DFT results

orthorhombic InGa2P2Sb in Imm2
functional: PET-OMAD-S (machine-learned potential)
Voigt–Reuss–Hill shear modulus: 29.00 GPa
Hill-averaged Young's modulus: 75.40 GPa
polycrystalline Poisson's ratio ν (Hill average): 0.300
estimated Vickers hardness (empirical correlation): 4.379 GPa
longitudinal sound speed in the polycrystalline material: 4.516 km/s
aggregate shear-wave velocity VS: 2.414 km/s

tetragonal Ca2Zn in I4/mcm
functional: PET-OMat-S (machine-learned potential)
remark: doubtful: it relaxed to a cell whose proportions differ from the given one's by over 8%
highest Gamma-point phonon wavenumber of the calculated cell: 194.0 cm-1

tetragonal AgGaCl4 in I-4
functional: HSE06
calculated lowest direct band-gap energy E_dir: 4.985 eV

chalcopyrite ZnGeAs2
functional: GW (G0W0@HSE06)
calculated E_gap: 1.35 eV
expt.: band gap = 1.15 eV

B20 NiSi in P213, -3% biaxial strain in the (001) plane
functional: MACE-MPA-0 (machine-learned potential)
volume per atom: 11.0 Å³/atom
expt.: unstrained NiSi (Pnma): volume = 12.09 Å³/atom (diffraction)

rhombohedral Ta2ZnC in R-3m
functional: PBEsol
elastic stiffness constant C13: 120.2 GPa
elastic stiffness constant C33: 288.3 GPa
elastic stiffness constant C44: 109.5 GPa
direction-averaged ωp: 3.106 eV
intraband plasma energy for polarisation parallel to the basal plane: 2.896 eV
c-axis Drude plasma frequency: 3.489 eV

tetragonal AuNi2In in I-4m2
functional: PBEsol
E_f: -0.07 eV atom⁻¹

Y2GaSi2 in Immm
functional: optB88-vdW
calculated E_gap: 0.00 eV

tetragonal Nb2Si in I4/mcm, in the unit cell of Zr2Si
functional: WC
mean density of states in a window of roughly ±0.2 eV centred on EF: 0.752 states/eV per atom

cubic NbIr3 in Pm-3m, (001)-plane biaxial strain: +1.5%
functional: SevenNet-l3i5 (machine-learned potential)
remark: without LO-TO splitting
highest Γ-point phonon frequency: 173 cm-1

TiNbAl6 in C2/m
functional: PBEsol
mean density of states in a window of roughly ±0.2 eV centred on EF: 0.332 states/eV per atom
Voigt–Reuss–Hill shear modulus: 100.9 GPa
Hill-averaged Young's modulus: 237.4 GPa
polycrystalline Poisson's ratio ν (Hill average): 0.176
longitudinal sound speed in the polycrystalline material: 7.991 km/s
aggregate shear-wave velocity VS: 5.008 km/s

Pb5SnS6 in C2/m
functional: ωB97X
calculated E_gap: 4.53 eV

monoclinic TiPtS2Se2 in C2/m
functional: r2SCAN+rVV10
minimum optical phonon frequency ω_min at the Γ point (imaginary modes negative): -181.5 cm-1

monoclinic Sr4MnCuO6 in C2/m
functional: r2SCAN
volume per atom: 14.6 Å³/atom

hexagonal CoAl2 in P-62m
functional: r2SCAN+rVV10
mean density of states in a window of roughly ±0.2 eV centred on EF: 0.324 states/eV per atom

rhombohedral Au2AgAl in R-3m
functional: PBEsol
E_f: -0.19 eV atom⁻¹

VZr2S6 in P-31m
functional: HSE06+D3(BJ)
largest local spin magnetic moment μ_spin: 1.062 Bohr magnetons

rhombohedral Ge3Si5 in R3m, -0.8% strain applied along the [0001] axis
functional: HSE12s
remark: without LO-TO splitting
highest Γ-point phonon frequency: 510 cm-1

orthorhombic Cs2Ag2ZrS4 in C222
functional: PBEsol
ε(0): 9.3

Os2N in P63/mmc
functional: PBEsol
remark: without LO-TO splitting
highest Γ-point phonon frequency: 434 cm-1

triclinic Al2Si2S3O3 in P1
functional: PBEsol
remark: doubtful
average electron effective mass: 0.55 m_0

orthorhombic SrS2 in Immm
functional: r2SCAN
volume per atom: 26.8 Å³/atom

orthorhombic TaRu3Al2 in Cmmm
functional: BEEF-vdW
volume per atom: 14.5 Å³/atom

tetragonal Li2MgGeTe4 in I-4
functional: HSE06
E_f: -0.73 eV atom⁻¹

orthorhombic SiPb in Iba2
functional: LDA
mean density of states in a window of roughly ±0.2 eV centred on EF: 0.246 states/eV per atom

fluorite-type SrCl2 in Fm-3m
functional: HSE06
calculated E_gap: 6.47 eV
expt.: band gap = 7.5 eV

orthorhombic YTaN2O in Pmc2_1
functional: DD-RSH-CAM
calculated E_gap: 2.69 eV
expt.: YTaN2O (alloy, Pnma): band gap = 2.1 eV (diffuse reflectance)

cubic Co2GaGe in Fm-3m, +4.5% biaxial (001) strain at constant perpendicular cell length
functional: MACE-MPA-0 (machine-learned potential)
E_strained − E_unstrained: 47.32 meV per atom
average in-plane stress (σxx + σyy)/2 (tensile > 0): 11.99 GPa

Zn3Ga3Te2SeI3 in P31m, on the lattice of Hg3Ga3Te2SeI3
functional: rVV10
remark: without LO-TO splitting
highest Γ-point phonon frequency: 259 cm-1

orthorhombic InGa4Sb3Te3 in Pmm2
functional: r2SCAN
crystal density: 5.385 g/cm³
average nearest-neighbor distance: 2.641 Å
unit-cell edge length a: 4.335 Å
b-axis length: 13.03 Å
lattice parameter c: 6.232 Å
average distance d_avg from Ga to the 4 nearest atoms: 2.658 Å

cubic VW in Fd-3m
functional: r2SCAN+SOC
mean density of states in a window of roughly ±0.2 eV centred on EF: 0.924 states/eV per atom
average Fermi velocity: 4.901 10⁵ m/s

trigonal SrSbAsO6 in P312
functional: optPBE-vdW
average electron effective mass: 0.43 m_0